Computed values

formula, symmetry, system, experimental value, method, remark, result
Zn₂HgO₃, C2/m, -, -, optB88-vdW, -, density of states within about 0.4 eV of the Fermi energy 0.164 states/eV per atom
ordered Cd₀.₁₂₅Hg₀.₃₇₅Zn₀.₅Se, P3m1, -, -, DFT-PBEsol, -, lowest optical-branch frequency at the BZ center (negative for an imaginary mode) 15.74 cm^-1
RuO4, C2/c, +2% biaxial strain in the (001) plane, "unstrained RuO4 (monoclinic, C2/c): density 3.29 g/cm³ (298 K)", r²SCAN+D3(BJ), -, a 9.327 Å; lattice parameter b 4.393 Å; D_calc 3.656 g cm⁻³
Sr₂Bi₂O₂Se₃, C2/m, -, -, DFT-PBEsol, -, heat of formation -1.6 eV atom⁻¹
C11b niobium disilicide, -, "[100], [001] shear strain component = +6.75%", -, MGGAC, -, density of states within about 0.2 eV of the Fermi energy 0.289 states/eV per atom; mean magnitude of the group velocity on the Fermi surface 7.274 10⁵ m/s
InBP₂, P3m1, under biaxial strain of +1.5% in the (0001) plane, -, SCAN+rVV10, -, computed E_gap 0.0 eV
MnGeO₂, Cmc2₁, -, -, r²SCAN+rVV10, doubtful, reciprocal of the direction-averaged inverse hole effective mass 1.824 m_e
SrIrNi, Imma, -, -, SevenNet-0 (machine-learned potential), -, heat of formation -0.1 eV atom⁻¹
thortveitite-type lutetium pyrosilicate, -, 3 GPa, "Lu2Si2O7 (C2/m) at ambient pressure: optical gap 7.15 eV (10 K, exciton peak in synchrotron VUV luminescence excitation)", hybrid DFT (HSE06), -, computed lowest direct band-gap energy E_dir 6.578 eV; reciprocal of the direction-averaged inverse hole effective mass 2.444 m_e
Ni2SnSb, P-6m2, -, -, AM05, -, heat of formation -0.3 eV atom⁻¹
oxide argyrodite Li₆PO₅Br, -, under biaxial strain of +1% in the (001) plane, -, DFT (r2SCAN), doubtful, reciprocal of the direction-averaged inverse hole effective mass 2.753 m_e
ordered WSe₀.₂₅Te₁.₇₅, Pm, +0.8% uniaxial strain parallel to [100], -, rev-vdW-DF2, doubtful, reciprocal of the direction-averaged inverse hole effective mass 1.397 m_e